- ordered InTe$_{0.5}$S$_{0.5}$ (Ima2): r2SCAN a 6.850 Å, cell parameter along the b axis 8.381 Å, lattice parameter c 8.318 Å, crystallographic density D$_x$ 5.415 g/cm3, nearest-neighbor distance averaged over all atoms 2.811 Å, minimum first-shell distance around S 2.497 Å
- NbMo$_3$S$_8$ (P-6m2), under uniaxial strain of +1.5% in the [0001] direction: PBE+D3(BJ) a 3.184 Å, lattice parameter c 24.33 Å, crystallographic density D$_x$ 4.954 g/cm3, nearest-neighbor distance averaged over all atoms 2.416 Å, minimum first-shell distance around S 2.407 Å, maximum first-shell S–neighbour separation r$_{max}$ 2.443 Å
- NbWS$_2$Se$_2$, nanosheet: PBEsol a 3.295 Å, cell parameter along the b axis 5.717 Å, nearest-neighbor distance averaged over all atoms 2.452 Å, vertical distance between the top and bottom atoms 3.249 Å, minimum first-shell distance around W 2.396 Å, maximum first-shell W–neighbour separation r$_{max}$ 2.541 Å
- Co$_2$NiCu$_2$ (Immm): PBEsol a 2.478 Å, cell parameter along the b axis 3.492 Å, lattice parameter c 12.40 Å, crystallographic density D$_x$ 9.400 g/cm3, nearest-neighbor distance averaged over all atoms 2.446 Å
- Ta2NbN3 (Cm), +1% biaxial strain in the (001) plane: PBEsol a 7.734 Å, cell parameter along the b axis 2.958 Å, lattice parameter c 5.799 Å, crystallographic density D$_x$ 12.73 g/cm3, nearest-neighbor distance averaged over all atoms 2.206 Å, minimum first-shell distance around Ta 2.197 Å
- NaBaZrBiO$_6$ (I-4m2): PBE a 5.949 Å, lattice parameter c 8.410 Å, crystallographic density D$_x$ 6.210 g/cm3, nearest-neighbor distance averaged over all atoms 2.270 Å
- cubic perovskite BaFeO$_3$, spin-unpolarized: PBE a 3.917 Å, crystallographic density D$_x$ 6.661 g/cm3, nearest-neighbor distance averaged over all atoms 2.121 Å [measured: BaFeO3 (cubic perovskite, Pm-3m): a = 3.97 Å (powder); BaFeO3 (perovskite type): density 6.303 g/cm³ (X-ray cell volume)]
- AgFeAlF$_6$ (P4$_2$nm): PBE+U a 4.966 Å, lattice parameter c 9.609 Å
- Dy$_2$PrFe$_6$Ni$_3$ (R-3m): PBE a 5.055 Å, lattice parameter c 25.05 Å
- ordered Hg$_{0.5}$Zn$_{0.5}$Te (P-4m2): PBE a 4.514 Å, lattice parameter c 6.432 Å, crystallographic density D$_x$ 6.603 g/cm3, nearest-neighbor distance averaged over all atoms 2.733 Å, minimum first-shell distance around Te 2.692 Å, maximum first-shell Te–neighbour separation r$_{max}$ 2.856 Å
- Pd$_4$Au$_3$Ag$_2$In$_3$ (P-3m1), at a pressure of 12 GPa: r2SCAN a 4.491 Å, lattice parameter c 11.05 Å, crystallographic density D$_x$ 13.57 g/cm3, nearest-neighbor distance averaged over all atoms 2.717 Å, minimum first-shell distance around Au 2.719 Å, maximum first-shell Au–neighbour separation r$_{max}$ 3.188 Å
- B-Nb$_2$O$_5$: PBE+D3(BJ) a 12.82 Å, cell parameter along the b axis 4.894 Å, lattice parameter c 5.577 Å, crystallographic density D$_x$ 5.214 g/cm3, nearest-neighbor distance averaged over all atoms 1.863 Å, angle between the a and c axes of the conventional cell 104.6 deg [measured: a = 12.73 Å (crystal structure determination, on the paper's own axes), density 5.29 g/cm³ (B, X-ray)]
- Li$_2$MnZrF$_8$ (I-4): PBE+U a 5.104 Å, lattice parameter c 10.43 Å [measured: a = 5.052, c = 10.327 Å (Li2CaUF8 type, tetragonal)]
- MnCoV$_4$O$_{12}$ (C2): PBE+U a 10.26 Å, cell parameter along the b axis 9.208 Å, lattice parameter c 5.928 Å, angle between the a and c axes of the conventional cell 111.0 deg
- ordered Sr$_{0.5}$Ca$_{0.5}$AlO$_3$ (P4/mmm): PBE a 5.370 Å, lattice parameter c 3.790 Å, crystallographic density D$_x$ 4.219 g/cm3, nearest-neighbor distance averaged over all atoms 2.052 Å, minimum first-shell distance around Ca 2.663 Å, maximum first-shell Ca–neighbour separation r$_{max}$ 2.685 Å
- ordered InP$_{0.75}$Sb$_{0.25}$ (Amm2), under uniaxial strain of +2.4% in the [010] direction: PBE a 4.327 Å, cell parameter along the b axis 8.889 Å, lattice parameter c 12.12 Å, crystallographic density D$_x$ 4.801 g/cm3, nearest-neighbor distance averaged over all atoms 2.629 Å, minimum first-shell distance around P 2.589 Å